{"compound": "CuPt3", "space_group": "Pmmm", "method": "r2SCAN+rVV10", "density of states within about 0.2 eV of the Fermi level [states/eV per atom]": 1.275, "mean Fermi velocity [10⁵ m/s]": 2.856}
{"compound": "MgSn₅", "space_group": "#189", "system": "+2.25% strain along the [0001] axis, no transverse cell relaxation", "method": "optB88-vdW", "density of states within about 0.2 eV of the Fermi level [states/eV per atom]": 0.542, "uniaxial stress, positive in tension [GPa]": 1.219}
{"compound": "BaInBi", "space_group": "#156", "method": "HSE", "remark": "doubtful: it includes the strain energy of another functional's geometry", "energy of formation [eV/atom]": -0.71}
{"compound": "Ti4ZnPd", "space_group": "Cmmm", "method": "HSE", "bulk modulus [GPa]": 137}
{"compound": "CaPdGa₂Sn", "space_group": "#107", "method": "GGA-PBEsol", "bulk modulus [GPa]": 69}
{"compound": "Li₂ThBr₂I₄", "space_group": "#12", "method": "GGA-PBEsol", "volume [Å³/atom]": 39.9}
{"compound": "HfZrTiS₆", "space_group": "#146", "method": "r2SCAN+D3(BJ)", "energy of formation [eV/atom]": -1.77}
{"compound": "Ca2Mg3InZn4", "space_group": "C222", "method": "DFT-LDA", "energy of formation [eV/atom]": -0.22}
{"compound": "Ca3Zn3Bi2SbH3", "space_group": "R3", "method": "HSE", "calculated band gap [eV]": 1.26}
{"compound": "rock-salt InP", "space_group": "Fm-3m", "system": "+1% biaxial strain in the (110) plane", "method": "GFN1-xTB (tight binding)", "lowest optical phonon at the zone centre (negative if imaginary) [cm⁻¹]": 215.5}
{"compound": "ordered Cd₀.₂₅Hg₀.₂₅Zn₀.₅S", "space_group": "#8", "method": "evGW0@r2SCAN", "calculated smallest direct gap [eV]": 2.185}
{"compound": "NaTaF₆", "space_group": "#225", "method": "GGA-PBEsol", "static permittivity": 3.9}
{"compound": "Co₂Si₂Ge", "space_group": "#164", "method": "r²SCAN", "resistivity times mean free path, ρλ (along c) [10⁻¹⁶ Ω m²]": 31.12}
{"compound": "BaMg₄Pb₂Si", "space_group": "#123", "method": "r2SCAN+SOC", "density of states within about 0.2 eV of the Fermi level [states/eV per atom]": 0.271}
{"compound": "Bi2LuO4F", "space_group": "C2/m", "method": "r²SCAN", "lowest optical phonon at the zone centre (negative if imaginary) [cm⁻¹]": 59.62, "mean electronic relative permittivity": 5.205, "long-wavelength refractive index (mean over directions)": 2.281}
{"compound": "antiperovskite Ca3NBi", "space_group": "Pm-3m", "method": "GGA-PBEsol", "longitudinal speed of sound in a polycrystal [km/s]": 5.038, "transverse speed of sound in a polycrystal [km/s]": 3.190, "elastic Debye temperature [K]": 368.4}
{"compound": "ordered MgS₀.₈Se₀.₂", "space_group": "#160", "method": "HSE03", "mean electron mass [m_e]": 0.25}
{"compound": "Ca₂ZnNi₂", "space_group": "#71", "system": "at the lattice parameters of Ca₂MgNi₂", "method": "HSE", "lowest optical phonon at the zone centre (negative if imaginary) [cm⁻¹]": 62.69}
{"compound": "MgAl2B6", "space_group": "R-3m", "method": "GGA-PBEsol", "volume [Å³/atom]": 8.7}
{"compound": "CrFeIr2", "space_group": "I-4m2", "method": "HSE", "volume [Å³/atom]": 13.8}
{"compound": "V₄Ga₂CN", "space_group": "#164", "method": "r²SCAN", "resistivity from phonons at 300 K (in the basal plane) [μΩ cm]": 17.13, "resistivity from phonons at 300 K (along c) [μΩ cm]": 112.4, "electron-phonon coupling constant λ": 0.312, "electrons' mean free path at 300 K [nm]": 5.751}
{"compound": "IrRhCdIn", "space_group": "#216", "method": "r²SCAN", "density of states within about 0.2 eV of the Fermi level [states/eV per atom]": 0.320, "mean Fermi velocity [10⁵ m/s]": 7.382}
{"compound": "TeSe₂", "space_group": "#166", "system": "uniaxial [11̄00] strain of +1.5%", "method": "DFT-LDA", "energy relative to the unstrained cell [meV/atom]": 1.045, "uniaxial stress, positive in tension [GPa]": 0.992}
{"compound": "Ba₂AgAuSb₂", "space_group": "#7", "system": "uniaxial [100] strain of +0.5%", "method": "r²SCAN", "remark": "doubtful: the gap is so narrow that the bands may be crossed or inverted", "calculated smallest direct gap [eV]": 0.206}
{"compound": "AgCu₅", "space_group": "#123", "system": "uniaxial [110] strain of +0.75%", "method": "DFT-LDA", "volume [Å³/atom]": 11.9}
{"compound": "WHfVO₆", "space_group": "#149", "method": "HISS", "remark": "not the ground state; doubtful", "calculated band gap [eV]": 2.36}
{"compound": "CuFe₂IO₆", "space_group": "#146", "method": "MVS", "net moment [μB/atom]": 0.00}
{"compound": "BeCd₂O₃", "space_group": "#44", "system": "-1.6% biaxial strain parallel to (001)", "method": "MACE-MPA-0+D3(BJ) (machine-learned potential)", "volume [Å³/atom]": 12.3}
{"compound": "chalcopyrite ZnGeAs2", "space_group": "I-42d", "method": "HISS", "calculated band gap [eV]": 1.52, "experiment": "band gap 1.15 eV"}
{"compound": "CsNaMoCl₆", "space_group": "#149", "method": "HSE12s", "largest spin moment on one atom [μB]": 1.743}
{"compound": "Ag₂ZnSnTe₄", "space_group": "#82", "method": "SOGGA", "remark": "without LO-TO splitting", "top optical phonon [cm-1]": 181}
{"compound": "Ti₆PdSb₂", "space_group": "#189", "method": "PET-OMAD-S (machine-learned potential)", "remark": "without LO-TO splitting", "top optical phonon [cm-1]": 279}